DFT results

formula  space group  functional  result  experimental value
delafossite AgScO2  R-3m  HSE06  net magnetic moment μ 0.0 Bohr magnetons per atom  -
Rb3VO2S2  No. 42  HSE06  calculated band-gap energy 3.3 eV  -
ScIrSn4  P4/nbm  r²SCAN  average volume per atom 22 Å^3/atom  -
LiPF6  R-3  r²SCAN+rVV10  formation energy per atom -3.0 eV/atom  formation enthalpy = -2296 kJ/mol, or -2.975 eV/atom (298.15 K)
VBe12  I4/mmm  r²SCAN  average volume per atom 8 Å^3/atom  -
Re2AlSi2  No. 139  PBEsol with the coupling to phonons  linear specific heat coefficient 10.00 mJ/(mol K²)  -
CsNaH2  No. 123  r²SCAN  formation energy per atom -0.2 eV/atom  -
HfRe  Fd-3m  r²SCAN  net magnetic moment μ 0.0 Bohr magnetons per atom  -